Simulation summary

At the DFT-r2SCAN level, TaNbInC (space group #164) shows an Im ε_inter at ħω = 0.5 eV of 22, an Im ε_inter at ħω = 0.75 eV of 25, an Im ε_inter at ħω = 1 eV of 34, an Im ε_inter at ħω = 1.25 eV of 25, an Im ε_inter at ħω = 1.5 eV of 15 and an Im ε_inter at ħω = 2 eV of 16. According to DFT-r2SCAN, MgCu3Al2 (space group P4/mmm) has an Im ε_inter at ħω = 3 eV of 11 and an Im ε_inter at ħω = 5 eV of 5.0. At the DFT-r2SCAN level, Ce₄US₁₀ (space group #87) shows an ab-plane hole mass of 9.8 m_e and a c-axis hole effective mass of 1.1 m_e. At the r²SCAN+rVV10 level, Sr₂PtBiN (space group #123) shows an electronic density of states N(E_F) with SO coupling of 0.28 per eV per atom. At the r²SCAN+rVV10 level, EuBi₂ (space group #141) (remark: metallic, and in good metals electrons carry most of the heat) shows a Pugh ratio (K/G) of 1.84, a speed of longitudinal sound waves of 2.75 km/s, a v_t of 1.54 km/s, an average elastic wave velocity v_m of 1.72 km/s, a θ_D of 162 K and a κ_min of 0.33 W/(m·K). According to r²SCAN+rVV10, C₁₁H₁₁F₅O₃S (space group #2) has a m_e* at 10° from c of 8.2 m_e and an effective mass of conduction electrons along a direction inclined 12° to the reciprocal lattice vector a* of 41 m_e. According to r²SCAN+U, MnMoO4 (space group Cmcm) has a Mo quadrupolar coupling magnitude of 1.73 MHz and a max. NQR freq. (Mo) of 0.496 MHz. At the DFT-r2SCAN level, Sc₂Pd₃Zn₂ (space group #12) shows a reflectance at 450 nm of 38 %, a reflectance at 550 nm of 47 %, a reflectance at 633 nm of 58 % and a reflectance at 650 nm of 59 %. At the DFT-r2SCAN level, tin-119 Mössbauer spectra of full-Heusler Pd₂TiSn shows a δ(Sn) relative to CaSnO₃ or SnO₂ of 1.31 mm/s and a tin quadrupole splitting Δ of 0.00 mm/s. At the DFT-r2SCAN level, YScCuGa (space group #216) shows a number of electrons in occupied 4d states per Y atom of 2.3, an E_F-referenced center of mass of the occupied Y 4d partial DOS of -2.25 eV, a number of electrons in occupied 3d states per Sc atom of 1.7, an E_F-referenced center of mass of the occupied Sc 3d partial DOS of -1.79 eV, a number of electrons in occupied 3d states per Cu atom of 9.7 and an E_F-referenced center of mass of the occupied Cu 3d partial DOS of -3.12 eV. At the DFT-r2SCAN level, Nb₄AuC₂O (space group #187) shows a density of states at the Fermi energy of 0.38 per eV per atom. At the DFT-r2SCAN level, Cu₂ZnInS₄ (space group #121) shows an Im ε_inter at ħω = 3 eV of 2.1 and an Im ε_inter at ħω = 5 eV of 6.3. At the r²SCAN+U level, VWO₄ (space group #60) shows a μ_0M of 0.55 T and a spin polarization P at the Fermi energy of 100 %. At the r²SCAN+U level, NiReF₆ (space group #148) shows a μ_0M of 0.12 T. At the DFT-r2SCAN level, AuZn₄Ga (space group #74) shows a CIE 1976 lightness of 90, a CIE a* of 0.00, a b* of -1 and a CIELAB chroma of 1. At the r²SCAN+rVV10 level, Cs₂La₂PaSe₆ (space group #12) shows a total magnetic moment per atom of 0.09 Bohr magnetons per atom. According to DFT-r2SCAN, tin-119 Mössbauer spectra of Ni₆SnSb (space group #123) has a δ(Sn) relative to CaSnO₃ or SnO₂ of 1.38 mm/s, a tin quadrupole splitting Δ of 0.01 mm/s, an electric field gradient (EFG) V_zz at tin nuclei of -0.167 ×10²¹ V/m² and a η_Q(Sn) of 0.00. According to DFT-r2SCAN, zirconium (Zr) (space group #225) has a B_0 of 90 GPa. In the lab, Zr (P63/mmc) shows a bulk modulus of 95.3 GPa (polycrystal, ultrasonic interferometry). According to DFT-r2SCAN, Li3BiO3 (space group P-1) has an energy above hull (E_hull) of 0.0 meV atom⁻¹, a cohesive energy of 4.01 eV/atom, a density ρ of 5.33 g/cm³ and a formation energy per atom including spin-orbit coupling of -1.741 eV/atom. At the DFT-r2SCAN level, Ba3In4Sn2 (space group C2/m) shows a CIE 1976 lightness of 73, a CIE a* of 1, a b* of 0.00 and a CIELAB chroma of 1. According to DFT-r2SCAN, RhPt₃B₂ (space group #12) has a reflectance at 450 nm of 45 %, a reflectance at 550 nm of 48 %, a reflectance at 633 nm of 51 % and a reflectance at 650 nm of 52 %. At the r²SCAN+U level, Mn2P2O7 (space group P21/c) shows an elastic tensor component C44 of 61.8 GPa, an elastic tensor component C55 of 72.8 GPa, an elastic tensor component C66 of 69.0 GPa, an elastic tensor component C15 of 4.4 GPa, an elastic tensor component C25 of 0.7 GPa and an elastic tensor component C35 of 21.1 GPa. According to DFT-HSE06, Ba2CuWO6 (space group I4/mmm) has a calculated E_gap of 3.70 eV. According to DFT-r2SCAN, In₃Ga (space group #59) has an unscreened Drude plasma energy of 7.49 eV, an unscreened plasma energy (minimum over polarisation directions) of 6.59 eV, a lowest-energy plasmon of 11.52 eV, a −Re(ε)/Im(ε) at a wavelength of 633 nm of 1.7, a percentage of solar radiation absorbed by an opaque slab of 14 % and a visible light transmittance of a 10 nm film of 12 %. According to DFT-r2SCAN, V2CuAl (space group P21/m) has a volume-normalised absorption cross-section of a small spherical particle in water over 400–700 nm of 10 μm²/μm³ and a volume-normalised absorption cross-section of a small spherical particle in water over 700–1350 nm of 4.5 μm²/μm³. According to DFT-r2SCAN, Sc₂CoIr (space group #123) has a real permittivity ε′ at 633 nm of 3.2 and an ε_2 at 633 nm of 16. At the DFT-r2SCAN level, SrAg₂Au₃ (space group #191) shows a volume-normalised absorption cross-section of a small spherical particle in water over 400–700 nm of 37 μm²/μm³ and a volume-normalised absorption cross-section of a small spherical particle in water over 700–1350 nm of 3.7 μm²/μm³. At the DFT-r2SCAN level, Hf3Pd2PtAl3 (space group P-6) shows a real permittivity ε′ at 633 nm of 4.5 and an ε_2 at 633 nm of 25. At the DFT-r2SCAN level, CaGa₆Al₂ (space group #71) shows an electric field gradient (EFG) V_zz at calcium nuclei of 1.56 ×10²¹ V/m², a η_Q(Ca) of 0.04, a Ca quadrupolar coupling magnitude of 1.54 MHz, a max. NQR freq. (Ca) of 0.330 MHz, an electric field gradient (EFG) V_zz at aluminum nuclei of -1.01 ×10²¹ V/m² and a η_Q(Al) of 0.07. According to r²SCAN+rVV10, SnSb7 (space group Pm) has an elastic tensor component C46 of 5.6 GPa. According to DFT-r2SCAN, RuSb (space group Pnma) has a CIE 1976 lightness of 74, a CIE a* of -2, a b* of 9 and a CIELAB chroma of 9. According to DFT-r2SCAN, RuRhPt (space group #59) has an electronic density of states N(E_F) with SO coupling of 1.18 per eV per atom and a cohesion energy calculated with SO coupling of 5.51 eV/atom.